Compound & Symmetry & Case & Method & Remark & Result & experiment \\
\hline
cesium pertechnetate & Pnma & - & r²SCAN+rVV10 & - & hole self-trapping energy 0.65 eV; hole polaron level depth (ε_pol − E_VBM) 1.92 eV & - \\
Zr2Re7N14 & Cmcm & - & r2SCAN & - & magnetization M 0.00 μB per atom & - \\
gadolinium hafnate & Fd-3m & - & r2SCAN & with most of the surface rearranged & mean surface energy of the equilibrium morphology 1.33 J/m2; equilibrium crystal shape (ECS) flatness 1; elongation ratio of the Wulff shape 1; degree of sphericity of the equilibrium crystal habit 0.93; E_form (5 nm NP) -3.656 eV per atom & - \\
BiAlTe2(10-14) surface & P-3m1 & - & r²SCAN+rVV10 & perhaps lowered by a distortion & γ_surf 0.23 J/m2 & - \\
Ga8Al7Ge2SiAs14 & Fmm2 & (100) surface & r2SCAN & on the Ga2Al2GeAs3 side of (100), N next to Al, H to Ge & Ea(NH3* dissociation, r2SCAN) 1.00 eV; ETS(NH3 dissociation, r²SCAN) -0.58 eV; dissociative chemisorption energy of NH3 with fragments on neighbouring sites at the r²SCAN level -0.94 eV & - \\
germanium & C2/m & - & r²SCAN+rVV10 & - & mean atomic volume 23.0 A^3/atom & Ge (Fd-3m): volume = 22.64 Å³/atom (298 K, diffraction) \\
ordered GeTe0.2Se0.8 & C2/m & - & HSEsol & - & calculated Eg^dir 0.19 eV; volumetric mass density 6.01 g/cm3; E_hull (compound itself excluded from the hull) 67 meV/atom & - \\
Y7Ir16SbO48 & P-31m & - & r2SCAN & - & mean atomic volume 12.3 A^3/atom & - \\
niobium arsenide & I4_1md & - & r2SCAN & - & magnetization M 0.00 μB per atom & - \\
ScPt5Ga2 & Pbam & - & r2SCAN & - & E_form -0.78 eV per atom & - \\
PbTi8Si15O48 & P1 & - & r²SCANh & - & magnetization M 0.00 μB per atom & - \\
NaTa2N3 & R3m & - & r2SCAN & - & E_form -1.07 eV per atom & - \\
Zn3IO6 & R3 & - & r2SCAN & - & E_hull (compound itself excluded from the hull) 57 meV/atom & - \\
Y4PI5 & C2/m & - & r²SCAN+rVV10 & - & mean atomic volume 32.2 A^3/atom & - \\
IrSi & P213 & - & r2SCAN & - & shear modulus 95 GPa; Young's modulus 255 GPa & - \\
Tc5CoGe2 & Amm2 & - & r2SCAN & - & magnetization M 0.00 μB per atom & - \\
Sn2NbVB4O6N4 & P312 & - & HSE06 & - & calculated Eg^dir 2.58 eV; calculated Eg^SOC 2.52 eV & - \\
copper(I) sulfate & I4_1/amd & - & r²SCAN+U+rVV10 & - & volumetric mass density 5.12 g/cm3; E_hull (compound itself excluded from the hull) 110 meV/atom & Cu2SO4 (Fddd): density = 3.605 g/cm³ \\
CoNb2O3(110) surface & P4/mmm & - & PBEsol & - & γ_surf 1.30 J/m2 & - \\
La2OSeF2 & P6_3/m & - & HSE06 & - & calculated Eg^dir 3.59 eV & - \\
lithium molybdate & R-3 & interstitial hydrogen atom & the study of a defect (r²SCAN, against HSE06's band edges) & - & defect formation energy for a midgap Fermi level, minimized over the allowed atomic chemical potentials 0.69 eV & - \\
Cu16Zn8ThGe7S32 & P-42m & - & r2SCAN & - & magnetization M 0.00 μB per atom & - \\
Cd3InSbTe3 & R3m & neutral Cd vacancy, Cd-rich & r²SCAN+rVV10 & - & ΔEf 2.08 eV & - \\
Gd2NH3 & Pn-3m & - & r2SCAN & - & magnetization M 0.00 μB per atom & - \\
ZnInAlO4 & Cmcm & - & r2SCAN & - & E_form -2.25 eV per atom & - \\
Hf4AsN4Te(121) surface & P2/c & - & r2SCAN & - & vacuum work function 4.94 eV & - \\
BaCa2Ru2O7(001) surface & P4_2/mnm & - & r²SCAN+rVV10 & - & vacuum work function 3.10 eV & - \\
SrLuGaSiO6 & P21/c & - & r2SCAN & - & magnetization M 0.00 μB per atom & - \\
alpha-Al4SiC4 & - & - & evGW0 & - & calculated E_gap 2.28 eV & band gap = 2.4 eV (hexagonal, single crystal, UV-Vis-NIR transmittance) \\
Mg3HfBe2B26 & P-1 & - & r2SCAN & - & shear modulus 160 GPa; Young's modulus 369 GPa & - \\
Hf3Nb3Mo3C8 & P31m & - & r2SCAN & - & volumetric mass density 9.89 g/cm3; E_hull (compound itself excluded from the hull) 62 meV/atom; cohesive energy 7.45 eV per atom; N(EF) 0.37 per eV per atom & - \\
K2Sc6Te9 & P-31m & (2-1-12) surface & r²SCAN+rVV10 & - & vacuum work function 3.64 eV & - \\